Calculated properties

Cu2CdSiSe4 in I-42m was studied in HSE06, where its calculated band gap equals 1.52 eV.
Within HSE06, SnPaGaO₆ in P3̄1c, #163 is found to have a calculated band gap of 4.71 eV.
Experiment gives CdAg2SiS4 (Pmn21) a band gap of 2.56 eV (powder, diffuse reflectance). CdAg₂SiS₄ in Pmn2₁, #31 was studied in HSE06, where its calculated band gap equals 2.20 eV.
RbCsSiO₂S in C2/m, #12 was studied in HSE06, where its calculated band gap equals 4.79 eV.
Ti4Pt2Cu3 in P-3m1 was studied in r2SCAN, where its calculated band gap equals 0.00 eV.
Within HSE06, C₈H₃₂Mg₂N₂O₂₄ in P1̄, #2 is found to have a calculated band gap of 4.31 eV.
Experiment gives YbTe (Fm-3m) a band gap of 1.75 eV (upper end of a quoted experimental range). YbTe in Fm-3m was studied in r²SCAN+rVV10, where its calculated band gap equals 0.00 eV.
TiFeKSe₃ in P2₁/m, #11 was studied in HSE06, where its calculated band gap equals 1.05 eV.
CaBe2P2 in P-3m1 was studied in GW (G₀W₀@r²SCAN), where its calculated band gap equals 1.72 eV.
Ga4B6O15 in R3 was studied in HSE06, where its calculated band gap equals 6.62 eV.
Rb4PrAc3O8 in R-3m was studied in HSE06 (remark: 4f levels left out), where its calculated band gap equals 4.33 eV.
NpPbKCl₆ in P3̄1c, #163 was studied in HSE06, where its calculated band gap equals 3.78 eV.
RhPdAgF₆ in P4₂nm, #102 was studied in HSE06, where its calculated band gap equals 1.99 eV.
Within HSE06, TaBaN₂ in Cmce, #64 is found to have a calculated band gap of 0.41 eV.
MgNaKTe₂ in I4̄m2, #119 was studied in HSE06, where its calculated band gap equals 2.53 eV.
Within HSE06, Sr2NiPd4Sn3 in P-4m2 is found to have a calculated band gap of 0.00 eV.